Calculated properties

| Crystal | Space group | Theory | Remark | Formation energy [eV per atom] | experiment |
|---|---|---|---|---|---|
| Pb5SnTe6 | P-31m | PET-OMat-S (machine-learned potential) | - | -0.36 | - |
| AlCo2Rh | P4/mmm | DFT-r2SCAN | - | -0.34 | - |
| BiF6HgK | P-6 | vdW-DF3-opt1 | - | -2.32 | - |
| HfSiC2 | Pmn21 | DFT-PBEsol | - | -0.24 | - |
| Cs3Rb5S4 | Pm | DFT-PBEsol | - | -1.03 | - |
| rubidium cadmium chloride (RbCdCl3) | P63/mmc | DFT-HSE06 | doubtful: it includes the strain energy of another functional's geometry | -1.59 | RbCdCl3 (Pnma): formation enthalpy -856.3 kJ/mol (by solution calorimetry) |
| CHfN3Ti3 | Pm-3m | PET-OMAD-S (machine-learned potential) | - | -1.72 | - |
| Pt3SSe4Te | Cm | PET-OMAD-S (machine-learned potential) | doubtful: it includes the strain energy of another functional's geometry | -0.39 | - |
| BGaIn3NP4 | Cm | DFT-r2SCAN | - | -0.19 | - |
| C2NbSi2Ti3 | Pmm2 | SevenNet-l3i5 (machine-learned potential) | - | -0.39 | - |
| Cu5In | C2/m | DFT-PBEsol | - | 0.03 | - |
| cadmium tetraphosphide (CdP4) | P21/c | PET-MAD-S 1.6 (machine-learned potential) | - | -0.13 | - |